First-principles data

Er2NiSb2 [R3m]
functional: DFT (r2SCAN)
formation energy: -1.11 eV/atom

GaGe3O6 [Pmn21]
functional: DFT (r2SCAN)
crystallographic density Dx: 5.66 g/cc
signed distance to the hull of all other phases (positive above): 85 meV atom⁻¹
atomization energy per atom: 4.82 eV/atom
total density of states (TDOS) at EF: 0.03 per eV per atom

LiRh2P2 [I4/mmm]
functional: DFT (r2SCAN)
crystallographic density Dx: 6.24 g/cc
signed distance to the hull of all other phases (positive above): 37 meV atom⁻¹
atomization energy per atom: 4.66 eV/atom
total density of states (TDOS) at EF: 0.56 per eV per atom

ZrOsSe [F-43m]
functional: r2SCAN+rVV10
shear modulus μ: 56 GPa
Young's modulus of elasticity: 152 GPa

Ti2RuSn [F-43m]
functional: DFT-PBE
formation energy: -0.36 eV/atom

SnP2O6Cl2 [P-3]
functional: r2SCAN+rVV10
magnetic moment per atom: 0.00 Bohr magnetons per atom

NiNbS2 [P63mc]
functional: DFT (r2SCAN)
incompressibility: 143 GPa

scheelite-type ErCrO4
functional: r2SCAN+U
incompressibility: 166 GPa

KCu2NbS4 [P2]
functional: DFT (r2SCAN)
formation energy: -0.99 eV/atom

Hg2ScAlF6 [Fm-3m]
functional: DFT (r2SCAN)
volume: 13.4 Å3/atom

PtRh2O4 [P2/m]
functional: r2SCAN+rVV10
crystallographic density Dx: 9.88 g/cc
signed distance to the hull of all other phases (positive above): 96 meV atom⁻¹
atomization energy per atom: 4.93 eV/atom
total density of states (TDOS) at EF: 0.48 per eV per atom

W5Mn2B13 [P-6m2]
functional: DFT (r2SCAN)
magnetic moment per atom: 0.00 Bohr magnetons per atom

BaBiO2I [Cmcm], gap: HSE06, wavelength: 589, thickness: 500
functional: an independent-particle absorption spectrum (r2SCAN+rVV10, shifted to HSE06's gap)
νd: 22.7

rubidium niobate [P4mm]
functional: r2SCAN+rVV10
crystallographic density Dx: 5.54 g/cc
signed distance to the hull of all other phases (positive above): -56 meV atom⁻¹
atomization energy per atom: 5.99 eV/atom

LiNi2O4 [Imma]
functional: r2SCAN+U
formation energy: -1.03 eV/atom

Sr2HfGeO6 [I4/m]
functional: PBE0
computed lowest direct bandgap: 7.24 eV
crystallographic density Dx: 7.07 g/cc

palladous chloride [P21/c]
functional: r2SCAN+rVV10
volume: 22.7 Å3/atom
measured: PdCl2 (Pnnm): volume = 23.33 Å³/atom (diffraction)

CoFeGaO4 [Imma], transition: Néel
functional: r2SCAN+U fit to orders
θCW (fit to energies of magnetic configurations): 57 K

Li5CuFeCl8 [Immm]
functional: r2SCAN+U
formation energy: -1.64 eV/atom

LuIr3B2 [P6/mmm], treated as non-magnetic
functional: DFT (r2SCAN)
incompressibility: 271 GPa

Fe2OBr [P4/mmm], transition: Néel
functional: PBE force theorem
Weiss constant θ from force-theorem Jij: 428 K
magnon bandwidth W (force theorem): 186 meV
magnon velocity from the magnetic force theorem: 18.9 km s⁻¹

Cd3MnTe4 [Pmn21]
functional: hybrid DFT (HSE06)
computed band gap: 1.92 eV

TiTaGaC [P63mc]
functional: DFT-PBE
magnetic moment per atom: 0.00 Bohr magnetons per atom

KCuCoF7 [Imma]
functional: r2SCAN+U
volume: 13.9 Å3/atom

SrPd2Si2 [I4/mmm]
functional: DFT (r2SCAN)
shear modulus μ: 47 GPa
Young's modulus of elasticity: 122 GPa

Li4CrO2F3 [P21/m]
functional: r2SCAN+rVV10
volume: 8.2 Å3/atom

Li4MgSi [P6/mmm]
functional: DFT-PBE
volume: 16.0 Å3/atom

ScZr2Si6 [Cmcm]
functional: DFT (r2SCAN)
formation energy: -0.62 eV/atom

NaBTeO5 [C2/c]
functional: DFT (r2SCAN)
volume: 10.2 Å3/atom

V2O(PO4) [P-1]
functional: DFT (r2SCAN)
magnetic moment per atom: 0.09 Bohr magnetons per atom
measured: VP0.5O2.5 (alloy, C2/c): saturation moment per atom = 0.0775 μB (2 K, magnetisation)

RbI2Br [Pnma]
functional: r2SCAN+rVV10
formation energy: -1.01 eV/atom

ZrMn6Ga2Ge4 [P6/mmm]
functional: DFT (r2SCAN)
computed band gap: 0.00 eV